Calculated properties

Zn₅CdB₂P₂O₁₄ (P1, #1) was studied in HSE06+BSE, where its refractive index at 589 nm with excitons equals 1.829.
Within AM05, LiGaC₄N₄ (P-43m, #215) is found to have a calculated smallest direct gap of 6.438 eV.
In4AlGa5As8Bi2 (C2) was studied in r²SCAN, where its volume equals 26.8 Å³ per atom.
Within MACE-MPA-0 (machine-learned potential), HfW₂TaC₄ (hafnium tungsten tantalum carbide) (C2/m, #12) is found to have a volume of 11.0 Å³ per atom.
Within vdW-DF, VReSe₃Te (Pm, #6) ((001) biaxial strain, ε = -3%) is found to have a density of states within about 0.2 eV of the Fermi level of 0.378 states/eV per atom.
Within r²SCAN+D3(BJ), GaS (gallium monosulfide) (R-3m, #166) (uniaxially strained by -1.2% along [11-20]) is found to have a volume of 21.4 Å³ per atom. When unstrained GaS (P63/mmc) is measured, the volume is 21.57 Å³/atom (diffraction).
the Ti-W compound Ti₂W₅ (Fmmm, #69) was studied in r²SCAN, where its density of states within about 0.2 eV of the Fermi level equals 0.845 states/eV per atom.
2H-CuAlO2 (P63/mmc) (+1% biaxial strain in the (10-10) plane) was studied in GGA-PBEsol, where its mean electron mass equals 0.64 electron masses.
the Ti-Pt compound TiPt₇ (P-6m2, #187) was studied in EAM (force field), where its volume equals 15.4 Å³ per atom.
YTiF₆ (yttrium titanium fluoride) (Fm-3m, #225) was studied in LDA, where its volume equals 16.9 Å³ per atom.
the Pt-Pd-Ni compound PtPd₃Ni₄ (I4/mmm, #139) was studied in EAM (force field), where its volume equals 12.9 Å³ per atom.
Pb₆CdSTe₆ (R3m, #160) was studied in GFN1-xTB (tight binding), where its volume equals 28.9 Å³ per atom.
Within HSE, the Mg-Lu-Al compound Mg₃Lu₄Al (P4/mmm, #123) ((001) biaxial strain, ε = -1.2%) is found to have a calculated band gap of 0.00 eV.
Within MVS, Rb2Cd2AsBi (P4mm) (remark: doubtful) is found to have a hole mass (harmonic mean over directions) of 0.424 m_e.
Mn₂CrGeS₆ (R3, #146) (uniaxially strained by +4.5% along [0001]) was studied in MACE-MPA-0 (machine-learned potential), where its volume equals 18.4 Å³ per atom.
the Mo-Cu compound MoCu (R-3m, #166) was studied in vdW-DF3-opt1, where its volume equals 13.7 Å³ per atom.